Computed values

Crystal & Symmetry & System & Functional & Remark & Result & experiment \\
\hline
cotunnite HfO$_2$ & Pnma, orthorhombic & - & HSE06 & - & computed maximum gap around the Fermi energy 4.909 eV; computed HOMO-LUMO gap 4.909 eV & HfO2 (phase not stated): band gap 5.5 eV (bulk) \\
K2ZnSi2O6 & C2221 & P substituting for O (site 4 of 4), 1 in 24 & RS-DDH & doubtful & computed maximum gap around the Fermi energy 3.894 eV & - \\
Ga$_8$Te$_3$Se$_4$S & Pm, monoclinic & neutral vacant tellurium site (VTe) (site 1 of 3), 32-atom host supercell & HSE06+D3(BJ) & - & computed maximum gap around the Fermi energy 0.789 eV; computed HOMO-LUMO gap 0.789 eV & - \\
In$_2$Al$_2$As$_3$Sb & Amm2, orthorhombic & zinc dopant on an aluminum site (ZnAl), with 12.5% zinc & r2SCAN & - & computed maximum gap around the Fermi energy 0.241 eV; computed HOMO-LUMO gap 0.000 eV & - \\
Sr$_4$As$_2$Te & I4$_1$/amd, tetragonal & neutral vacant arsenic site (VAs), 28-atom host supercell & LC-ωPBE & doubtful & computed maximum gap around the Fermi energy 3.435 eV; computed HOMO-LUMO gap 3.435 eV & - \\
BaLaCuTe$_3$ & Pnma, orthorhombic & - & r2SCAN & - & computed maximum gap around the Fermi energy 1.061 eV; computed HOMO-LUMO gap 1.061 eV & - \\
Sr4Hf3TiO12 & P-1 & neutral Sr vacancy (8-fold site), 40-atom cell & DD-RSH-CAM & - & computed maximum gap around the Fermi energy 2.657 eV; computed HOMO-LUMO gap 1.960 eV; maximum atom-resolved spin moment 0.786 Bohr magnetons & - \\
MgZn$_7$S$_4$Se$_4$ & P3m1, trigonal & neutral vacant sulfur site (VS) (site 1 of 4), 48-atom host supercell & DD-r2SCANH & - & computed maximum gap around the Fermi energy 2.794 eV; computed HOMO-LUMO gap 2.794 eV & - \\
SO$_3$ & P2$_1$/c, monoclinic & hydrogen dopant on an oxygen site (HO) (site 1 of 3), 1 out of 24 & HISS & - & computed maximum gap around the Fermi energy 3.784 eV; computed HOMO-LUMO gap 3.537 eV; net spin magnetic moment per cell 1 Bohr magnetons; maximum atom-resolved spin moment 0.196 Bohr magnetons & - \\
barium nickel trioxide & P6$_3$mc, no. 186 & Hf-on-Ni substitution, 1 in every 6 substituted & M06-SX & - & computed maximum gap around the Fermi energy 3.636 eV; computed HOMO-LUMO gap 3.636 eV & - \\
YBiO3 & C2/c & Sn substituting for Bi, 1 in 8 & PBEsol & - & computed maximum gap around the Fermi energy 1.127 eV; computed HOMO-LUMO gap 0.432 eV & YBiO3 (defective fluorite-type cubic, Fm-3m): smallest direct gap 3.6 eV (film, spectroscopic ellipsometry and optical transmission) \\
Ba$_4$P$_2$S & I4$_1$/amd, tetragonal & - & M08-HX & - & computed maximum gap around the Fermi energy 2.874 eV; computed HOMO-LUMO gap 2.874 eV & - \\